Simulation summary

1. sodium bismuth sulfide (NaBiS<sub>2</sub>) in P2/c: r²SCAN+rVV10 formation energy per atom -0.9 eV atom⁻¹
2. BaSi<sub>4</sub>O<sub>9</sub> in Pbcm: DFT-r2SCAN volume per atom 15 Å³ per atom
3. La<sub>2</sub>MgAl<sub>2</sub>O<sub>7</sub> in P-42<sub>1</sub>m, (201) surface plane: DFT-r2SCAN VBM depth below vacuum 5.7 eV
4. Ca<sub>10</sub>NiCr<sub>9</sub>O<sub>36</sub>(O<sub>2</sub>)<sub>2</sub> in F222: r²SCAN+U calculated density 3.21 g/cc, ΔE vs. competing phases 85 meV atom⁻¹
5. Al<sub>2</sub>Cr<sub>3</sub>N<sub>6</sub> in P6<sub>3</sub>22: DFT-r2SCAN calculated density 5.29 g/cc, ΔE vs. competing phases 259 meV atom⁻¹, cohesive energy per atom 5.02 eV atom⁻¹
6. PbHg<sub>3</sub>S<sub>4</sub> in I-42m: DFT-r2SCAN volume per atom 28 Å³ per atom
7. copper(II) chromate (CuCrO<sub>4</sub>) in P-1: r²SCAN+U+rVV10 calculated E<sub>g</sub> 1.7 eV
8. Cu<sub>4</sub>O<sub>3</sub>(O<sub>2</sub>) in P-4m2: DFT-PBEsol calculated density 5.66 g/cc, ΔE vs. competing phases 100 meV atom⁻¹, total density of states (TDOS) at E<sub>F</sub> 0.41 per eV per atom
9. Ca<sub>5</sub>Ni<sub>6</sub>Rh<sub>6</sub>Ga<sub>7</sub> in R-3m: DFT-r2SCAN formation energy per atom -0.5 eV atom⁻¹
10. Ge6Si6PS26 in P1: r²SCANh calculated E<sub>g</sub> 1.8 eV
11. Sr<sub>6</sub>BeTh<sub>6</sub>F<sub>30</sub> in R-3: r²SCAN+rVV10 net magnetization 0.0 μ_B/atom
12. Bi4FeGa3O12 in R3c: r²SCAN+U volume per atom 12 Å³ per atom
13. Ti<sub>2</sub>W<sub>2</sub>Au<sub>2</sub>C<sub>3</sub> in P-3m1: DFT-r2SCAN net magnetization 0.0 μ_B/atom
14. lithium metasilicate (Li<sub>2</sub>SiO<sub>3</sub>) in Cmc2<sub>1</sub>: DFT-r2SCAN volume per atom 10 Å³ per atom [expt.: volume 9.84 Å³/atom (diffraction)]
15. BaAg<sub>2</sub>Te<sub>2</sub> in Pnma, H<sub>i</sub>: the study of a defect (r²SCAN, against HSE06's band edges) defect formation energy at mid-gap under the most favorable growth conditions 1.79 eV
16. TaW<sub>3</sub>Ir<sub>4</sub>Pt<sub>4</sub> in C2/m: DFT-r2SCAN calculated E<sub>g</sub> 0.0 eV
17. La<sub>2</sub>AlRhO<sub>6</sub> in R-3: DFT-r2SCAN ΔE vs. competing phases 18 meV atom⁻¹
18. LiPd<sub>2</sub>Al in Fm-3m, (110) surface plane, sites: 2: the study of adsorption in the RPA (on RPBE's orbitals and structures) RPA energy of CO bound to a single surface atom minus that at its lowest-energy other site 0.05 eV
19. KMg3AlGe3O10(OH)F in P1: DFT-r2SCAN formation energy per atom -2.5 eV atom⁻¹
20. BaCuP in P6<sub>3</sub>/mmc, (10-12) surface plane: DFT-r2SCAN r²SCAN ΔE<sub>ads</sub>(N) 0.55 eV
21. Zn<sub>3</sub>Se<sub>2</sub>S in Imm2, (010) surface plane: r²SCAN+rVV10 surface energy 0.6 J/m2
22. Fe2CoIr in Fm-3m: DFT-r2SCAN calculated density 11.88 g/cc, ΔE vs. competing phases 23 meV atom⁻¹, cohesive energy per atom 5.47 eV atom⁻¹, total density of states (TDOS) at E<sub>F</sub> 0.63 per eV per atom
23. Re3TcC2 in Pmc21: DFT-r2SCAN shear modulus 267 GPa, Young's modulus 659 GPa
24. BeSc2Te4 in Pnma: r²SCAN+rVV10 formation energy per atom -1.1 eV atom⁻¹
25. Tm<sub>6</sub>Ni<sub>16</sub>Si<sub>7</sub> in Fm-3m: a learned potential, on a structure that the potential relaxed and DFT didn't V<sub>MLIP</sub> (MLIP-relaxed geometry, not DFT-relaxed) 13.51 Å³ per atom, E<sub>f</sub> (MLIP energy and geometry, not DFT-relaxed) -0.702 eV atom⁻¹, MLP-predicted formation energy with respect to competing phases for a structure relaxed by the MLP only, without DFT 0.0 meV atom⁻¹
26. Cu<sub>2</sub>W<sub>4</sub>O<sub>13</sub> in P-1: DFT-r2SCAN calculated density 6.39 g/cc, ΔE vs. competing phases 49 meV atom⁻¹, cohesive energy per atom 6.01 eV atom⁻¹
27. Rb3YF6 in Ia-3: r²SCAN+rVV10 net magnetization 0.0 μ_B/atom
28. AlNb<sub>2</sub>N<sub>3</sub> in P6<sub>3</sub>/mmc, (10-12) surface plane: DFT-r2SCAN surface energy 3.0 J/m2
29. β-Sr2SiO4 in P21/c, (001) surface: DFT-r2SCAN surface energy 0.9 J/m2
30. In7AlSb8 in F-43m: r²SCAN+rVV10 shear modulus 23 GPa, Young's modulus 60 GPa
31. orthorhombic antimony trisulfide: r²SCAN+rVV10 formation energy per atom -0.3 eV atom⁻¹ [expt.: formation enthalpy -151.4 kJ/mol (stibnite, 298.15 K)]
32. Ca<sub>2</sub>AuSi<sub>3</sub> in P6/mmm, neutral V<sub>Ca</sub>, Ca-rich: DFT-r2SCAN formation energy E<sub>f</sub> 3.2 eV